Ta3N4 (space group Cmcm) | r2SCAN meta-GGA | computed band-gap energy: 0.00 eV
U3Si (space group Immm), without spin polarization | r2SCAN meta-GGA | volume: 18.7 Å^3/atom; vs experimental value: U3Si (Pm-3m): volume = 20.52 Å³/atom (diffraction)